Simulation summary

## B1 magnesium sulfide
r2SCAN+D4 results
static dielectric constant: 14.0
experiment: static permittivity 11 (rock salt)

## montebrasite (LiAl(PO4)(OH))
r2SCAN+D4 results
static dielectric constant: 6.8

## CaV2O6 (C2/m)
DFT-PBEsol results
static dielectric constant: 11.2
experiment: static permittivity 10.2 (powder, microwave dielectric measurement)

## sillenite Bi12GeO20
HSE06+D3 results
static dielectric constant: 32.0
experiment: static permittivity 38 (point group 23, single crystal)

## calciotantite (CaTa4O11)
DFT-PBEsol results
static dielectric constant: 37.6
experiment: static permittivity 30 (in the basal plane, LCR meter)

## scheelite-type europium(II) tungstate
B3LYP results
static dielectric constant: 9.7
experiment: static permittivity 7.3 (scheelite type, at 450 kHz)

## Ba(N3)2 (barium azide) (P2_1/m)
HSEsol results
static dielectric constant: 7.0
experiment: static permittivity 7.7

## rutile magnesium fluoride
RPBE results
static dielectric constant: 6.0
experiment: static permittivity 5.1

## ZnCr2O4 (zinc chromite) (Fd-3m)
HSE06+D3 results
static dielectric constant: 9.0

## EuF2 (Fm-3m)
HSEsol results
static dielectric constant: 8.4
experiment: static permittivity 7.7 (298 K, at 1-300 kHz)

## Mg2Si (magnesium silicide) (Fm-3m)
r2SCANh results
static dielectric constant: 19.0
experiment: static permittivity 20

## PbF2 (lead fluoride) (Fm-3m)
DFT-r2SCAN results
static dielectric constant: 28.7
experiment: static permittivity 29.3 (cubic, temperature doubtful, printed as about 20 K)